{"formula": "triclinic ordered CaZn0.25Hg0.75As", "sg": "P1, #1", "xc": "LDA", "remark": "doubtful: the gap is so narrow that the bands may be inverted", "directionally averaged hole effective mass (harmonic mean) [m₀]": 0.400}
{"formula": "cubic SnTi3", "sg": "Pm-3m, #221", "case": "-0.8% biaxial strain parallel to (001)", "xc": "BEEF-vdW", "mean density of states in a window of roughly ±0.2 eV centred on EF [states/eV per atom]": 1.529, "average Fermi velocity [10⁵ m/s]": 1.910, "ΔE vs. the undeformed cell [meV per atom]": 0.433, "average in-plane stress (tensile positive) [GPa]": -0.356}
{"formula": "hexagonal CsIrTe2", "sg": "P6_3/mmc, #194", "xc": "HSE06", "remark": "doubtful: it includes the strain energy of another functional's geometry", "formation energy from the elements [eV per atom]": -0.68}
{"formula": "tetragonal H4PdRb2", "sg": "P4_2/mnm, #136", "xc": "r²SCAN", "formation energy from the elements [eV per atom]": -0.35}
{"formula": "orthorhombic Al2As3In", "sg": "Imm2, #44", "case": "-1.2% biaxial strain parallel to (001)", "xc": "GFN1-xTB (tight binding)", "lowest ω_opt(Γ) (< 0 if imaginary) [cm⁻¹]": -25.66}
{"formula": "orthorhombic ordered Ba0.25Sr0.75S0.25Se0.75", "sg": "Pmmm, #47", "xc": "HSE06", "calculated electronic band gap [eV]": 3.02}
{"formula": "trigonal GaIn2N6Sc3", "sg": "P3m1, #156", "case": "+1.12% shear deformation between [1-100] and [0001]", "xc": "GW (G₀W₀@HSE06)", "calculated electronic band gap [eV]": 2.49}
{"formula": "trigonal As2Ni2Ta", "sg": "P-3m1, #164", "case": "constrained to the HfNi2As2 lattice", "xc": "vdW-DF-cx", "mean density of states in a window of roughly ±0.2 eV centred on EF [states/eV per atom]": 0.499}
{"formula": "tetragonal PdTiZr", "sg": "P4/nmm, #129", "xc": "optPBE-vdW", "lowest ω_opt(Γ) (< 0 if imaginary) [cm⁻¹]": 83.72}
{"formula": "rhombohedral InLa2O6Ti", "sg": "R-3, #148", "xc": "r²SCAN", "largest on-site spin moment [μB]": 0.672}
{"formula": "lithium niobate-type GeO3Zn", "case": "+3.6% shear deformation between [1-100] and [11-20]", "xc": "r²SCAN", "average nearest-neighbor distance ⟨dNN⟩ [Å]": 1.886, "shortest Ge–neighbor distance in the first coordination shell [Å]": 1.855, "longest Ge–neighbour distance in the first coordination sphere [Å]": 1.981}
{"formula": "cubic AlBa2NbO6", "sg": "Fm-3m, #225", "case": "uniaxial [111] strain of +2%", "xc": "HSE06+BSE", "lowest direct exciton binding energy [eV]": 0.761, "index of refraction n at a wavelength of 589 nm accounting for electron-hole attraction": 2.266}
{"formula": "chalcopyrite P2SnZn", "lab value": "formation enthalpy -86.6 kJ/mol, or -0.224 eV/atom", "xc": "WC", "formation energy from the elements [eV per atom]": -0.17}
{"formula": "hexagonal KRbS", "sg": "P6_3/mmc, #194", "xc": "AM05", "conduction-band effective mass [m₀]": 0.29}
{"formula": "tetragonal Co8NiRh", "sg": "P4/m, #83", "xc": "BEEF-vdW", "V/N [Å^3/atom]": 11.4}
{"formula": "rhombohedral BClN2Sr2", "sg": "R-3m, #166", "case": "constrained to the Sr2BN2Br lattice", "xc": "PBEsol", "calculated electronic band gap [eV]": 2.37}
{"formula": "Sc3VO4Br4", "sg": "Fmm2", "case": "at 1.5 GPa", "xc": "rVV10", "lowest ω_opt(Γ) (< 0 if imaginary) [cm⁻¹]": 57.48}
{"formula": "rhombohedral HfMoNb2O6", "sg": "R3, #146", "case": "constrained to the HfV2MoO6 lattice", "xc": "HSE06", "remark": "doubtful: the cells may be in different spin or electronic states, so their differences needn't come from the stated change", "mean density of states in a window of roughly ±0.2 eV centred on EF [states/eV per atom]": 0.217}
{"formula": "Rh2ZnB2", "sg": "I4/mmm", "xc": "r²SCAN", "mass density [g/cm³]": 8.954, "average nearest-neighbor distance ⟨dNN⟩ [Å]": 2.208, "unit-cell parameter a [Å]": 2.932, "unit cell dimension c [Å]": 12.63, "average of the 8 shortest interatomic distances from the Zn site [Å]": 2.623}
{"formula": "tetragonal BaNi2P2", "sg": "I4/mmm, #139", "case": "+1.2% biaxial strain parallel to (001)", "xc": "PBEsol+DMFT", "largest screened d-shell local moment in the paramagnetic phase [μB]": 0.056, "largest instantaneous d-shell magnetic moment [μB]": 1.007, "m*/m_band": 1.183}
{"formula": "CrB-type BMo", "case": "+2.4% biaxial strain parallel to (100)", "xc": "HSE06", "mean density of states in a window of roughly ±0.2 eV centred on EF [states/eV per atom]": 0.356, "average Fermi velocity [10⁵ m/s]": 7.200, "ΔE vs. the undeformed cell [meV per atom]": 23.75, "average in-plane stress (tensile positive) [GPa]": 15.07}
{"formula": "trigonal CSn5", "sg": "P3m1, #156", "xc": "r²SCAN+SOC", "mean density of states in a window of roughly ±0.2 eV centred on EF [states/eV per atom]": 0.235}
{"formula": "β-cristobalite O2Si", "sg": "I-42d, #122", "lab value": "O2Si (quartz, P3121): refractive index 1.553 (at 589.3 nm, 293 K); O2Si (α-quartz, P3121): exciton binding energy 0.6 eV (single crystal, approximate, absorption edge minus first exciton peak)", "xc": "HSE06+BSE", "lowest direct exciton binding energy [eV]": 1.327, "index of refraction n at a wavelength of 589 nm accounting for electron-hole attraction": 1.535}
{"formula": "tetragonal ordered Hf0.5Ti0.5Au", "sg": "P4mm, #99", "xc": "HSE06", "V/N [Å^3/atom]": 18.1}
{"formula": "trigonal GeO6SnTi", "sg": "P312, #149", "xc": "rigid-ion Morse (force field)", "V/N [Å^3/atom]": 10.6}
{"formula": "orthorhombic Ni2PdS4", "sg": "Cmmm, #65", "case": "pressure: 12 GPa", "xc": "r²SCAN", "longest S–neighbour distance in the first coordination sphere [Å]": 2.351, "volume change [%]": -10.08}
{"formula": "palmierite-type O8Sr3V2", "case": "-3% biaxial strain parallel to (10-10)", "lab value": "unstrained O8Sr3V2 (R-3m): volume 14.10 Å³/atom (diffraction)", "xc": "r²SCAN", "V/N [Å^3/atom]": 13.6}
{"formula": "Zr3AlCN", "sg": "P-3m1", "xc": "HSE06", "mean density of states in a window of roughly ±0.4 eV centred on EF [states/eV per atom]": 0.312}
{"formula": "tetragonal Be2CdTe5Zn2", "sg": "I-4m2, #119", "xc": "PBEsol", "elastic stiffness coefficient c13 [GPa]": 40.47, "elastic stiffness coefficient c33 [GPa]": 78.30, "elastic stiffness coefficient c44 [GPa]": 31.00, "Voigt-Reuss-Hill Poisson ratio ν_VRH": 0.290, "aggregate compressional wave velocity VP [km/s]": 3.909, "isotropic aggregate VS [km/s]": 2.126}
{"formula": "Nb2MoZn", "sg": "P4/mmm", "case": "-0.75% uniaxial strain along [110]", "xc": "HSE06", "remark": "doubtful", "average Fermi velocity [10⁵ m/s]": 5.131}
{"formula": "orthorhombic CoGaHfNi", "sg": "Imm2, #44", "xc": "TM", "calculated electronic band gap [eV]": 0.00}
{"formula": "trigonal ordered CaAuP0.5Sb0.5", "sg": "P3m1, #156", "case": "pressure: 2 GPa", "xc": "PBEsol", "mean density of states in a window of roughly ±0.2 eV centred on EF [states/eV per atom]": 0.079}